Simulation summary

DFT-PBE run on ScTaH2 (Pmmm), +0.75% biaxial strain in the (001) plane finished: DOS near E_F (about ±0.2 eV) = 0.380 states/eV per atom, ⟨v_F⟩ = 3.527 10⁵ m/s
DFT-PBEsol run on NaAs (P212121) finished: lattice constant a = 5.912 Å, ρ = 3.406 g/cm³, mean NN distance = 2.703 Å, shortest Na nearest-neighbour distance = 2.927 Å, distance from Na to its farthest first-shell neighbor = 3.333 Å
DFT-PBEsol run on ordered Hf0.75Ti0.25S2, 2D sheet, on the lattice of Hf3TiSe8 finished: directionally averaged hole effective mass (harmonic mean) = 0.226 m0
DFT-PBEsol run on Fe2Pt2PdNi (Cm) finished: DOS near E_F (about ±0.2 eV) = 0.895 states/eV per atom, DOS spin polarization near E_F = -49.39 %, maximum local spin moment = 2.957 Bohr magnetons
DFT-PBE run on tistarite (titanium(III) oxide) (remark: doubtful) finished: DOS near E_F (about ±0.2 eV) = 0.416 states/eV per atom
DFT-PBE run on TlInClBr (P4mm), +2% uniaxial strain along [001], other dimensions held finished: directionally averaged hole effective mass (harmonic mean) = 0.479 m0, strain-induced change in total energy = 0.568 meV/atom, uniaxial stress (tension positive) = 0.277 GPa
DFT-PBE run on cubic LaAlO3 (Pm-3m), +2% biaxial strain in the (001) plane finished: ρ = 6.251 g/cm³, mean NN distance = 2.070 Å, shortest O nearest-neighbour distance = 1.879 Å, distance from O to its farthest first-shell neighbor = 1.944 Å, lattice strain perpendicular to the (001) planes = -1.426 % [measured: unstrained LaAlO3 (perovskite, R-3c): density 6.532 g/cm³ (from unit-cell volume)]
DFT (LDA) run on AgCu5Sn2 (Pm), -1.5% uniaxial strain along [100] finished: mean atomic volume = 14 Å^3/atom
DFT (LDA) run on SbTaN2O (Fmmm) finished: conduction-band effective mass = 0.21 m0
vdW-DF-cx run on Sc2V2PtCu (P4/mmm) finished: theoretical bandgap energy = 0.0 eV
PBE+D3(BJ) run on W2Mo2SSe7 (P3m1) finished: formation enthalpy = -0.7 eV atom⁻¹
DFT-r2SCAN run on Zn2CdSe3 (Cmc21) finished: ρ = 5.396 g/cm³, mean NN distance = 2.487 Å, lattice constant a = 12.34 Å, b = 7.124 Å, c-axis lattice parameter = 6.724 Å, average of the 4 shortest interatomic distances from the Se site = 2.523 Å
DFT-PBEsol run on NiClI, 2D sheet finished: maximum local spin moment = 1.317 Bohr magnetons
DFT-r2SCAN run on thallium monoselenide (TlSe) (Fm-3m) finished: DOS near E_F (about ±0.2 eV) = 0.551 states/eV per atom, ⟨v_F⟩ = 7.738 10⁵ m/s
DFT-PBE run on SrPbSn2O6 (Pmm2) finished: conduction-band effective mass = 0.23 m0
DFT-r2SCAN run on In4PO4I (C2/m), +1% uniaxial strain along [100] finished: mean atomic volume = 19 Å^3/atom
PW91 run on ordered Ga2.5Al0.5N2P (Cm) finished: theoretical bandgap energy = 0.0 eV
LDA+U run on monoclinic MnSb2S4 finished: total magnetic moment per atom = 0.7 Bohr magnetons per atom
PBE0 run on zinc-blende ZnS finished: theoretical lowest direct bandgap = 4.145 eV [measured: band gap 3.68 eV (cubic, 298 K)]
HSE06@PBE run on ordered Mo0.5W0.5Se2, 2D sheet finished: ionisation energy = 5.3 eV
WC run on PbMoO3 (Pm-3m), at 20 GPa finished: mean atomic volume = 12 Å^3/atom
DFT-r2SCAN run on Al4ZrC4 (P-3m1), +2% uniaxial strain along [1-100] finished: mean atomic volume = 12 Å^3/atom
DFT-PBE run on SnGeO4 (I41md) (remark: doubtful) finished: orientationally averaged electronic relative permittivity ε_r,∞ = 4.807, directionally averaged long-wavelength refractive index = 2.192
revPBE run on cubic indium germanate, +2% biaxial strain in the (001) plane finished: theoretical bandgap energy = 1.1 eV [measured: unstrained In2Ge2O7 (C2/m): band gap 4.43 eV]
PBEsol+U run on ordered W0.5Mo0.5O3, 2D sheet, +1.5% uniaxial strain along a shortest lattice vector, other dimensions held (remark: doubtful) finished: electron affinity (EA) = 6.8 eV
TPSS run on ordered Sn0.5Si0.5O2 (Pc), +2% biaxial strain in the (001) plane finished: mean atomic volume = 17 Å^3/atom
PET-MAD-S 1.6 (machine-learned potential) run on GaAl5P6 (Cm), +1% biaxial strain in the (100) plane finished: mean atomic volume = 21 Å^3/atom
SevenNet-l3i5+D3(BJ) (machine-learned potential) run on lithium zinc nitride (LiZnN) (P21/c) finished: mean atomic volume = 11 Å^3/atom [measured: LiZnN (F-43m): volume 9.67 Å³/atom (diffraction)]
PBE+D3(BJ) run on WMo3Se8 (Pmm2), +3.6% shear strain between [100] and [010] finished: mean NN distance = 2.525 Å, shortest W nearest-neighbour distance = 2.527 Å, distance from W to its farthest first-shell neighbor = 2.534 Å
SevenNet-l3i5 (machine-learned potential) run on ordered Ba0.5Sr0.5HfO3 (P4/mmm) finished: mean atomic volume = 15 Å^3/atom
PBE+U run on EuAu2Al10 (Cmcm) finished: lattice constant a = 9.409 Å, b = 10.70 Å, c-axis lattice parameter = 9.383 Å
DFT-PBE run on Be2RuPt (P4/mmm), at 8 GPa finished: mean atomic volume = 11 Å^3/atom